Simulation summary

[optB86b-vdW] rhombohedral Sb: a = 4.359 Å, unit-cell parameter c = 11.307 Å; vs lab value: a = 4.308 Å (grey, rhombohedral)
[r2SCANh] Mo2S3 (space group P21/m): a = 6.124 Å, b lattice parameter = 3.188 Å, unit-cell parameter c = 8.686 Å, ∠(a, c) = 102.61 °
[LAK] HoPt3 (space group Pm-3m): a = 4.145 Å; vs lab value: a = 4.058 Å (ordered Cu3Au type)
[r2SCAN0] low-temperature GeS2 (space group Fdd2): a = 11.090 Å, b lattice parameter = 22.596 Å, unit-cell parameter c = 7.959 Å; vs lab value: a = 11.66, b = 22.34, c = 6.86 Å (diffraction, on the paper's own axes)
[r2SCAN+D4] B2 LaMg (space group Pm-3m): a = 3.966 Å; vs lab value: a = 3.965 Å (CsCl type, 298 K)
[HSEsol] tetragonal Cu2Se4SnZn (space group I-42m): a = 5.644 Å, unit-cell parameter c = 11.346 Å; vs lab value: a = 5.696, c = 11.385 Å
[vdW-DF2] SrO2 (space group I4/mmm): a = 3.617 Å, unit-cell parameter c = 6.905 Å; vs lab value: a = 3.56, c = 6.56 Å (C11 type)
[vdW-DF-cx] ilmenite FeO3Ti (space group R-3): a = 5.037 Å, unit-cell parameter c = 13.888 Å; vs lab value: a = 5.093, c = 14.055 Å (ilmenite)
[B3LYP] orthorhombic AgK2S4V (space group Fddd): a = 5.977 Å, b lattice parameter = 13.457 Å, unit-cell parameter c = 22.835 Å; vs lab value: a = 5.807, b = 12.939, c = 22.296 Å (diffraction, on the paper's own axes)
[r2SCAN0] hexagonal Co3V (space group P6_3/mmc): a = 5.233 Å, unit-cell parameter c = 12.946 Å; vs lab value: a = 5.032, c = 12.27 Å (diffraction)
[PBE+D3] monoclinic CaO6Sr2W: a = 5.755 Å, b lattice parameter = 5.887 Å, unit-cell parameter c = 10.024 Å, ∠(a, c) = 125.18 °; vs lab value: a = 5.77, b = 5.854 Å (powder X-ray diffraction, on the paper's own axes)
[PBE0] CdI2-type NiTe2: a = 3.864 Å, unit-cell parameter c = 5.338 Å; vs lab value: a = 3.855 Å (CdI2 type)